First-principles data

PBEsol with ACBN0's U's predicts that tetragonal lanthanum oxide chloride in P4/nmm, no. 129 (on the r2SCAN structure) has a computed E_gap of 4.77 eV.
Measurements on LiGaSe2 (Pna21) find a band gap of 3.66 eV (at 80 K, from the optical absorption edge, on a single crystal). HSE06+D3 predicts that LiGaSe2 in Pna21 has a computed E_gap of 3.39 eV.
Experimentally, PtSe2 (1T, P-3m1) has a band gap of 0.62 eV (film, bilayer, scanning tunneling spectroscopy). DD-r2SCANH with spin-orbit coupling gives platinum(IV) selenide in P-3m1, no. 164 (on the r2SCAN structure) a computed E_gap of 0.80 eV.
When HgBaSe2 (Pmc21) is measured, the band gap is 1.56 eV (optical diffuse reflectance spectroscopy). r2SCANh predicts that HgBaSe2 in Pmc21, no. 26 (on the r2SCAN+rVV10 structure) has a computed E_gap of 1.62 eV.
As measured, RbF (Fm-3m) has a band gap of 10.4 eV. r2SCAN0 predicts that rock salt rubidium fluoride has a computed E_gap of 8.83 eV.
Experiment gives La2O2(SO4) (C2/c) a band gap of 5.3 eV (monoclinic). HSE06 gives lanthanum oxysulphate in C2/c, no. 15 a computed E_gap of 6.88 eV.
Measurements on Cu2CdSnSe4 (I-42m) find a band gap of 0.96 eV. HSEsol predicts that stannite-type copper cadmium tin selenide has a computed E_gap of 0.65 eV.
HSE06+D3 predicts that antifluorite dipotassium monosulfide has a computed E_gap of 3.50 eV.
As measured, Tl2TeI6 (P21/c) has an optical gap of 1.47 eV (optical). r2SCAN0 predicts that Tl2TeI6 in P21/c (on the r2SCAN+rVV10 structure) has a computed E_gap of 2.80 eV.
As measured, ThOSe (P4/nmm) has a band gap of 1.65 eV (single crystal, single-crystal optical absorption). vdW-DF-cx gives thorium oxide selenide in P4/nmm, no. 129 a computed E_gap of 0.69 eV.
Experimentally, Sn2Ga2S5 (orthorhombic) has a band gap of 2.14 eV. CAM-B3LYP gives Sn2Ga2S5 in Pna21, no. 33 (on the r2SCAN structure) a computed E_gap of 4.90 eV.
Experiment gives V2O3 (phase not stated) a band gap of 0.66 eV (low-temperature insulating phase). BLYP gives rhombohedral divanadium trioxide a computed E_gap of 0.00 eV.
HSEsol gives skutterudite rhodium triarsenide a computed E_gap of 0.00 eV.
Measurements on Cs3Bi2Br9 (P-3m1) find an optical gap of 2.62 eV (powder, absorption edge). HISS gives caesium bismuth bromide perovskite (on the r2SCAN+rVV10 structure) a computed E_gap of 3.39 eV.
As measured, PdSe (B34, P42/m) has a band gap of 0.2 eV (polycrystal, thermal gap, n-type). r2SCANh gives palladium monoselenide in P42/mbc, no. 135 (on the r2SCAN structure) a computed E_gap of 0.82 eV.
Measurements on NaGe3P3 (Pmc21) find an optical gap of 2.06 eV (at an unstated temperature, by diffuse reflectance). QSGW predicts that NaGe3P3 in Pmc21, no. 26 (on the r2SCAN structure) has a computed E_gap of 2.27 eV.
Experiment gives Cs2NaFeCl6 (Fm-3m) a band gap of 2.48 eV (cubic ordered double perovskite, single crystal, 90 K, optical absorption). HSE06 gives double perovskite cesium sodium iron chloride in Fm-3m, no. 225 (on the r2SCAN+U+rVV10 structure) a computed E_gap of 3.14 eV.
Experiment gives KH3Se2O6 (Pbcn) an optical gap of 4.9 eV (single crystal, 298 K, approximate value, optical absorption edge). HSE06+D3 predicts that KH3Se2O6 in Pbcn has a computed E_gap of 6.28 eV.
In the lab, YFeO3 (Pnma) shows a band gap of 2.6 eV. PBE0 gives orthorhombic YFO (on the r2SCAN+U structure) a computed E_gap of 4.42 eV.
Experimentally, Rb4GeP4Se12 (orthorhombic) has a band gap of 2.0 eV. r2SCANh gives Rb4GeP4Se12 in Pca21, no. 29 (on the r2SCAN+rVV10 structure) a computed E_gap of 2.25 eV.
Experimentally, Hg3AsS4Cl (P63mc) has a band gap of 2.41 eV (optical absorption). HLE17 gives Hg3AsS4Cl in P63mc, no. 186 (on the r2SCAN structure) a computed E_gap of 2.02 eV.
PBE+D3 gives Li2WO6Te in P21/c, no. 14 a computed E_gap of 3.45 eV.
r2SCAN predicts that KBO2 in R-3c has a computed E_gap of 4.79 eV.
As measured, CsGeB3O7 (Pna21) has a band gap of 5.76 eV. r2SCAN0 predicts that CsGeB3O7 in Pna21, no. 33 (on the r2SCAN structure) has a computed E_gap of 7.85 eV.
HSE06 gives AgPdI3O9 in P-1, no. 2 (remark: it relaxed far from the starting structure) a computed E_gap of 3.49 eV.
As measured, AuCdCsS2 (orthorhombic) has a band gap of 3.06 eV. PBEsol with ACBN0's U's gives AuCdCsS2 in Cmme, no. 67 (on the r2SCAN+rVV10 structure) a computed E_gap of 2.79 eV.
Experiment gives Bi2SrO6 (P-31m) an optical gap of 2.0 eV (diffuse reflectance). HSEsol gives Bi2SrO6 in P-31m, no. 162 a computed E_gap of 3.00 eV.
PBEsol-1/2 gives CdNa2Ge2Se6 in Cc, no. 9 (on the r2SCAN+rVV10 structure) a computed E_gap of 2.20 eV.
When CsB3O5 (P212121) is measured, the optical gap is 7.42 eV (absorption edge). PBEsol with ACBN0's U's gives CsB3O5 in P212121 (on the r2SCAN structure) a computed E_gap of 7.89 eV.
rev-vdW-DF2 gives schafarzikite (FeSb2O4) a computed E_gap of 0.00 eV.
vdW-DF2 predicts that LaVI5O16 in P21/c has a computed E_gap of 1.12 eV.
In the lab, BiTaO4 (P-1) shows a band gap of 3.06 eV (powder, UV-vis diffuse reflectance). evGW0 gives orthorhombic bismuth orthotantalate (on the r2SCAN structure) a computed E_gap of 4.78 eV.